DFT results

Within r²SCAN, CrVOI2 (P4_2/mmc, no. 131) is found to have a shear modulus of 13 GPa and a Young's modulus of 34 GPa.

Within r2SCAN+U, o-erbium manganite is found to have a volume of 11 Å³ per atom. In the lab, ErMnO3 (P63cm) shows a volume of 12.32 Å³/atom (293 K, diffraction).

Mn9Ga4Al3 (P4/mmm, no. 123) was studied in r²SCAN, where its shear modulus equals 68 GPa and its Young's modulus equals 156 GPa.

Within r2SCAN+U+rVV10, PdTiO2 (Pmma, no. 51) (remark: the magnetic order is undecided) is found to have a magnetic moment of 0.0 μB per atom.

Within r2SCAN+rVV10, TiSn3O5 (P2_1/c, no. 14) is found to have a formation energy of -2.0 eV per atom.

Within r²SCAN, La15Ge9O (P63mc) (remark: the magnetic order is undecided) is found to have a largest atomic moment of 0.11 μB, a magnetisation of 0.04 T and a size of the spin polarisation at Fermi level of 20 %.

Hf3Ti2Co2Pd13 (C2/m, no. 12) was studied in r²SCAN (remark: the magnetic order is undecided), where its magnetic moment equals 0.0 μB per atom.

In2TaO5 (P-1, no. 2) was studied in r²SCAN, where its calculated least direct gap equals 2.42 eV.

Within r²SCAN, ScAgSn (110) (F-43m, no. 216) is found to have a work function of 4.1 eV.

Within HSE, Ca3SbP (R3c, no. 161) is found to have a calculated band gap of 2.0 eV.

Within r2SCAN+U, V3O4 (P2/c) is found to have a magnetic moment of 0.0 μB per atom.

Within r2SCAN+DMFT at 600 K, Ti7SiN8 (Fm-3m, no. 225) is found to have a magnetic ions' share of the states at the poorer edge of the gap by DMFT, taken as 0 if there is no gap or a wide band sets it of 0.00 %.

nickel ferrite (NiFe2O4) (Pma2, no. 28) was studied in r2SCAN+U, where its density equals 5.30 g/cm³ and its energy above competing phases equals 20 meV/atom. In the lab, NiFe2O4 (spinel, Fd-3m) shows a density of 5.37 g/cm³ (X-ray density).

Within r²SCAN, La3Ru7 (P321, no. 150) is found to have a formation energy of -0.1 eV per atom.

Ti2Co6NiSi3 (P-3m1) was studied in r²SCAN, where its density equals 7.23 g/cm³, its energy above competing phases equals 41 meV/atom, its cohesive energy equals 5.22 eV/atom and its states at Fermi level equals 0.43 per eV per atom.

Within r²SCAN, Hf2Fe2Be15 (R-3m) is found to have a largest atomic moment of 1.66 μB, a magnetisation of 0.00 T, a size of the spin polarisation at Fermi level of 0.00 % and a lead of parallel spins over the best other order of -10 meV per magnetic atom.